Calculated properties

BiSbTe3, nanosheet
functional: DFT-PBEsol
remark: without LO-TO splitting
top optical phonon: 170 cm-1

GaB2As2Sb [P3m1, trigonal]
functional: DFT-r2SCAN
remark: without LO-TO splitting
top optical phonon: 635 cm-1

MgSnS2 [P4/mmm]
functional: DFT-PBE
remark: without LO-TO splitting
top optical phonon: 168 cm-1

calcite-type VBO3
functional: DFT-PBEsol
remark: without LO-TO splitting
top optical phonon: 1186 cm-1

ordered Mg0.5Cd0.25Zn0.25O [P4/mmm, tetragonal]
functional: DFT-PBEsol
remark: without LO-TO splitting
top optical phonon: 563 cm-1

beta-LuBO3
functional: DFT-PBEsol
remark: without LO-TO splitting
top optical phonon: 1230 cm-1

1T-SnSe2, (0001)-plane biaxial strain: +2.4%, cell clamped out of plane
functional: PET-OMAD-S+D3(BJ) (machine-learned potential)
remark: without LO-TO splitting
top optical phonon: 220 cm-1

ScGa3Al2N6 [P3m1]
functional: PET-MAD-S 1.6 (machine-learned potential)
remark: without LO-TO splitting
top optical phonon: 826 cm-1

MgNiO2 [P3m1]
functional: SevenNet-0 (machine-learned potential)
remark: without LO-TO splitting
top optical phonon: 506 cm-1

t-HfO2
functional: CHGNet 0.3.0 (machine-learned potential)
remark: without LO-TO splitting
top optical phonon: 654 cm-1
measured: HfO2 (P21/c): highest zone-centre phonon 773 cm⁻¹ (Raman scattering)

MgZnSi2O6 [Cm]
functional: MACE-MPA-0 (machine-learned potential)
remark: without LO-TO splitting
top optical phonon: 975 cm-1

ordered Sn0.5Si0.5O2 [P2_1, monoclinic]
functional: MACE-MPA-0 (machine-learned potential)
remark: without LO-TO splitting
top optical phonon: 1037 cm-1

BaSr2Zr3O9 [P-3m1, trigonal], with the lattice vectors of BaSr2Ti3O9
functional: DFT-PBEsol
remark: without LO-TO splitting
top optical phonon: 1048 cm-1

BiIn3O6 [R3, rhombohedral]
functional: SevenNet-0+D3(BJ) (machine-learned potential)
remark: without LO-TO splitting
top optical phonon: 557 cm-1

Sb2Te3 [R-3m, rhombohedral]
functional: CHGNet 0.3.0+D3(BJ) (machine-learned potential)
remark: without LO-TO splitting
top optical phonon: 124 cm-1
measured: highest zone-centre phonon 165 cm⁻¹ (rhombohedral, Raman spectroscopy)

AlN [F-43m]
functional: DFT-PBE
remark: without LO-TO splitting
top optical phonon: 638 cm-1
measured: AlN (F-43m): highest zone-centre phonon 646 cm⁻¹ (film, infrared spectroscopic ellipsometry)